First-principles data

With DFT-LDA, we obtain for LiHTe (Pmc21) a computed lowest direct bandgap of 1.678 eV.
With HISS+SOC, we obtain for a sheet of SbP (P-1) (4 layers) a DOS within ~0.2 eV of E$_{F}$ of 0.118 states/eV per atom.
With r2SCAN+SOC, we obtain for a neutral Ca self-interstitial (Ca$_{\mathrm{i}}$) in Ca$_{6}$As$_{3}$O$_{2}$ (I4/mmm, tetragonal) (pure-element reservoirs, 33-atom supercell) (remark: doubtful: it includes the strain energy of another functional's geometry) a defect formation enthalpy ΔH$_{f}$ of -1.7 eV.
Calculations on a neutral Pd-on-Fe antisite defect (Pd$_{\mathrm{Fe}}$) in Fe-Pd compound FePd$_{7}$ (Fm$\bar{3}$m, cubic) (in the iron-rich limit, using a cell of 32 atoms) with r2SCAN meta-GGA yield a defect formation enthalpy ΔH$_{f}$ of 0.3 eV.
With GAM, we obtain for Sr2NiPt5Ga8 (Cm) (middle pair) (remark: doubtful: it includes the strain energy of another functional's geometry) a pair interaction energy E$_{int}$ (negative values indicate attraction) of -0.415 eV.
With rev-vdW-DF2, we obtain for Li on the Zn site (Li$_{\mathrm{Zn}}$) in calcium copper zinc antimonide (Ca$_{3}$Cu$_{2}$Zn$_{2}$Sb$_{4}$) (P$\bar{3}$m1, trigonal) (on 1 of 6 sublattice sites) (remark: doubtful: it includes the strain energy of another functional's geometry) an energy of substitution of -1.0 eV.
Calculations on Ag on the Na site (Ag$_{\mathrm{Na}}$) in potassium sodium osmium chloride (KNaOsCl$_{6}$) (P312, trigonal) (on 1 of 6 sublattice sites) with r2SCAN meta-GGA yield an a-axis lattice constant of 6.768 Å, a lattice parameter c of 6.567 Å, an average distance from the dopant site to its 6 nearest neighbors of 2.748 Å and a relative change in volume per atom of 0.155 %.
With HSE06 hybrid DFT, we obtain for the (100) surface of Ta2Al3 (Fdd2) (9.1 Å film) (remark: doubtful: it includes the strain energy of another functional's geometry) an E$_{surf}$ of 1.7 J m-2.
Calculations on the (110) surface of Cs2GeBr6 (Fm-3m) (3.8 Å film) with PBEsol+D3 (remark: doubtful: it includes the strain energy of another functional's geometry) yield an E$_{surf}$ of 0.2 J m-2.
With DFT (PBEsol), we obtain for Te on the Sb site (Te$_{\mathrm{Sb}}$) (site 2 of 2) in B$_{7}$P$_{3}$As$_{2}$Sb$_{2}$ (R3m, rhombohedral) (on 1 of 8 sublattice sites) a computed maximum gap around the Fermi energy of 0.318 eV and a computed occupied-unoccupied gap of 0.000 eV.
Calculations on Ag on the Mo site (Ag$_{\mathrm{Mo}}$) in magnesium molybdenum nitride (MgMoN$_{2}$) (P6$_{3}$/mmc, hexagonal) (on 1 of 8 sublattice sites) with optPBE-vdW (remark: doubtful: the moment doesn't fit the electron count, so bands are partly filled on this k-mesh) yield a net spin magnetisation per cell of 2.077 Bohr magnetons and a maximum local spin moment of 0.280 Bohr magnetons.
With BEEF-vdW, we obtain for a (10$\bar{1}$0) thin film of Au-Bi compound AuBi (~12 Å thick, outermost Bi replaced by Pb) an E$_{vac}$ − E$_{F}$ of 4.0 eV.
With DFT (PBEsol), we obtain for a neutral Hf vacancy in Hf4GeSi (I422) (24-atom cell) a DOS within ~0.4 eV of E$_{F}$ of 0.691 states/eV per atom.
With WC, we obtain for GaAlO3 (P21/m) a computed energy gap of 3.5 eV. Measurements on GaAlO3 (alloy, R-3c) find a band gap of 6.45 eV (film, XPS energy-loss onset).
With DFT-LDA, we obtain for H$_{6}$Cu$_{3}$NiO$_{6}$Cl$_{2}$ (R$\bar{3}$m, rhombohedral) a computed occupied-unoccupied gap of 0.000 eV.
Calculations on PtNi2CuAl4 (Pmmm) with DFT (PBEsol) yield a DOS within ~0.4 eV of E$_{F}$ of 0.323 states/eV per atom.
Calculations on Al on the Zn site (Al$_{\mathrm{Zn}}$) (site 4 of 5) in zinc oxide (ZnO) (P3m1, trigonal) (on 1 of 15 sublattice sites) with HSE06 hybrid DFT (remark: doubtful: it includes the strain energy of another functional's geometry) yield an energy of substitution of -2.4 eV.
With r2SCAN meta-GGA, we obtain for the Ta-W-Mo compound Ta$_{2}$W$_{3}$Mo$_{2}$ (C2/m, monoclinic) an a-axis lattice constant of 4.547 Å, a cell length b of 3.184 Å and a lattice parameter c of 15.95 Å.
With r2SCAN meta-GGA, we obtain for a (0 0 1) slab of silver arsenide (AgAs$_{2}$) (P2$_{1}$/c, monoclinic) (7.7 Å thick film) an E$_{surf}$ of 0.8 J m-2.
With r2SCAN meta-GGA, we obtain for Sb on the Hg site (Sb$_{\mathrm{Hg}}$) (site 1 of 4) in cadmium mercury zinc telluride (CdHg$_{4}$Zn$_{3}$Te$_{8}$) (Cm, monoclinic) (on 1 of 12 sublattice sites) an a-axis lattice constant of 7.814 Å, a cell length b of 4.505 Å, a lattice parameter c of 29.91 Å, an average distance from the dopant site to its 4 nearest neighbors of 2.960 Å and a relative change in volume per atom of 0.250 %.
Calculations on a (1 0 0) slab of La-Ir-Sn compound LaIrSn$_{3}$ (I4mm, tetragonal) (9.5 Å thick film) with r2SCAN meta-GGA (remark: doubtful) yield a DOS within ~0.2 eV of E$_{F}$ of 0.453 states/eV per atom.
Calculations on a neutral B interstitial in Hf5Ru6Sn (Immm) (24-atom cell) with DFT (PBEsol) yield a DOS within ~0.4 eV of E$_{F}$ of 0.334 states/eV per atom.
Calculations on chromium antimonide (Cr$_{15}$Sb) (Immm, orthorhombic) (two solute atoms near each other) with r2SCAN+rVV10 yield a DOS within ~0.4 eV of E$_{F}$ of 0.779 states/eV per atom.
Calculations on AuPd$_{5}$Mg$_{2}$Ca$_{4}$As$_{8}$ (Amm2, orthorhombic) (two solute atoms near each other) with r2SCAN meta-GGA yield a DOS within ~0.4 eV of E$_{F}$ of 0.336 states/eV per atom and a pair interaction energy E$_{int}$ (negative values indicate attraction) of 0.016 eV.